DFT results

With G0W0 from r2SCAN, we obtain for Sr₂CO₄ in Pnma, orthorhombic a calculated G₀W₀ gap of 8.48 eV.

Calculations on Na3Pr2YO6 in Fddd (against: Si) with G0W0 from r2SCAN (remark: 4f levels left out) yield a calculated G₀W₀ gap of 5.89 eV.

With G0W0 from r2SCAN, we obtain for Hg₂(S₃)(SO₄) in P-1, triclinic a calculated G₀W₀ gap of 2.61 eV.

Calculations on bismuth oxide in Cmcm, orthorhombic with G0W0 from r2SCAN yield a calculated G₀W₀ gap of 3.57 eV. In experiments on Bi2O3 (α), the band gap is 2.85 eV (indirect).

Calculations on cadmium cyanamide in R-3m, rhombohedral with G0W0 from r2SCAN yield a calculated G₀W₀ gap of 4.22 eV.

With G0W0 from r2SCAN, we obtain for K3SrTeBr3 in P4/mmm a calculated G₀W₀ gap of 4.32 eV.

With G0W0 from r2SCAN, we obtain for ZnGaOF₃ in Pmn2₁, orthorhombic a calculated G₀W₀ gap of 5.83 eV.

Calculations on lithium hexafluoroniobate in R-3, rhombohedral (atoms: as cut) with G0W0 from r2SCAN yield a calculated G₀W₀ gap of 9.77 eV.

With G0W0 from r2SCAN, we obtain for ordered Cd₀.₂Zn₀.₈S in P3m1, trigonal a calculated G₀W₀ gap of 2.85 eV. Experiment gives Cd0.2Zn0.8S (alloy, F-43m) a band gap of 3.25 eV (film, 190 nm, optical absorption).

Calculations on Ra2Ba2O(O2)3 in P4/nmm with G0W0 from r2SCAN yield a calculated G₀W₀ gap of 3.80 eV.

With G0W0 from r2SCAN, we obtain for La₄Y₂O₉ in C2/m, monoclinic a calculated G₀W₀ gap of 5.71 eV.

With G0W0 from r2SCAN, we obtain for Li₂TlCa₄InO₈ in Cmmm, orthorhombic a calculated G₀W₀ gap of 2.95 eV.

Calculations on Li8Zn4Al2VSbS16 in P2 with G0W0 from r2SCAN yield a calculated G₀W₀ gap of 2.77 eV.

Calculations on DyO(NO₃) in Aem2, orthorhombic with G0W0 from r2SCAN (remark: 4f levels left out) yield a calculated G₀W₀ gap of 5.93 eV.

Calculations on GaTi₄Ge₂SbO₁₆ in Pmma, orthorhombic with G0W0 from r2SCAN yield a calculated G₀W₀ gap of 1.85 eV.

Calculations on UV₂O₇(SeO₃) in P-1, triclinic with G0W0 from r2SCAN yield a calculated G₀W₀ gap of 3.76 eV.

Calculations on Sr₂AlO₃I in P4/nmm, tetragonal with G0W0 from r2SCAN yield a calculated G₀W₀ gap of 5.19 eV.

With G0W0 from r2SCAN, we obtain for TiNb₂MoO₁₀ in P2₁, monoclinic a calculated G₀W₀ gap of 3.12 eV.

Calculations on AlV(P₂O₇)₂ in P-1, triclinic with G0W0 from r2SCAN yield a calculated G₀W₀ gap of 3.59 eV.

Calculations on LaAlTeO₆ in P-31c, trigonal with G0W0 from r2SCAN yield a calculated G₀W₀ gap of 6.57 eV.

Calculations on CaCdGe₂N₄ in Pc, monoclinic (against: water) with G0W0 from r2SCAN yield a calculated G₀W₀ gap of 2.85 eV.